Calculations on MgCd2CoO4 (space group R3m) with MS2 (remark: not the ground state) yield a net spin moment of 0.37 μB per atom.
With DFT (PBE), we obtain for RbAgAu6S4 (space group Cm) a calculated E_gap of 0.95 eV.
Calculations on a sheet of TiSnSSe3 (uniaxial strain of +3% parallel to the shortest primitive vector) with LDA (VWN) yield an electronic DOS in a window of about ±0.2 eV centered on the Fermi energy of 0.274 states/eV per atom.
With AM05, we obtain for orthorhombic LiInSeTe (space group I212121) (+1.5% biaxial strain in (001), no Poisson relaxation) an effective mass of electrons of 0.21 m₀.
Calculations on a sheet of SiS2 (in the unit cell of GeS2) with DFT (PBEsol) yield a hole effective mass mh* harmonically averaged over directions of 0.709 m₀.
With DFT (PBE), we obtain for rhombohedral ScInO3 (space group R32) a V/N of 12.6 Å^3/atom.
Calculations on TiO2(B) (uniaxial [010] strain of +2.4%) with DFT (LDA) yield a hole effective mass mh* harmonically averaged over directions of 3.557 m₀, a strain energy of 5.394 meV per atom and a uniaxial tensile stress (negative in compression) of 6.268 GPa. In the lab, unstrained TiO2 (anatase, I41/amd) shows a hole mass of 0.8 m_e (298 K).
Calculations on hexagonal CO2 (space group P6222) with PET-MAD-S 1.6+D3(BJ) (machine-learned potential) yield a min. optical phonon freq. at Γ (imag. as negative) of -258.9 cm-1.
With PET-OMat-S (machine-learned potential), we obtain for cubic FeGa4 (space group Im-3m) a Poisson's ratio (Hill) of 0.281, a longitudinal sound speed in the polycrystalline material of 4.797 km/s, an aggregate shear-wave velocity VS of 2.649 km/s and an elastic-constant Debye temperature TD of 339.7 K.
Calculations on monoclinic In3Ag5O4 (space group C2/m) (at 3 GPa) with DFT (r2SCAN) yield an electronic DOS in a window of about ±0.4 eV centered on the Fermi energy of 0.265 states/eV per atom.
With PBE+D3(BJ), we obtain for monoclinic Ta2WMoS8 (space group Cm) a V/N of 18.1 Å^3/atom.
Calculations on CdZnTe2 (space group P-4m2) with PBE+D4 yield a V/N of 31.7 Å^3/atom.
With PBE+D3(BJ), we obtain for trigonal ordered In0.25Ga0.75Se (space group P3m1) (+2% (0001) biaxial strain) a unit-cell edge length a of 3.913 Å, a length of lattice vector c of 15.85 Å, a ρ of 5.057 g cm⁻³, an average nearest-neighbor distance of 2.532 Å, a shortest Ga–neighbor distance in the first coordination shell of 2.457 Å and a longest Ga bond length in the first coordination shell of 2.617 Å.
With DFT (r2SCAN), we obtain for rock-salt TiN (uniaxial [001] strain of -0.8%) an electronic DOS in a window of about ±0.2 eV centered on the Fermi energy of 0.394 states/eV per atom and an average Fermi velocity of 7.492 10⁵ m/s.
With PET-MAD-S 1.6 (machine-learned potential), we obtain for Cu15Al4 (space group P4/mmm) a V/N of 12.3 Å^3/atom.
Calculations on Mn2P2S3Se3 (space group Cm) (-1.5% biaxial strain in the (001) plane) with PBE0 yield a highest spin moment of any atom of 4.430 μ_B. Measurements on unstrained MnPS1.5Se1.5 (alloy, layered rhombohedral, MnPSe3 type, R-3) find an ordered moment of 4.37 μB (for Mn, 15 K, neutron magnetic PDF).